[SCAN+rVV10] rhombohedral aluminum oxide (space group R3m): volume = 8.9 Å³ per atom [experiment: Al2O3 (R-3c): volume 8.47 Å³/atom (diffraction)]
[PBEsol] rhombohedral strontium hexafluorotitanate (space group R3̄m), -0.75% biaxial strain in the (0001) plane: volume = 12.7 Å³ per atom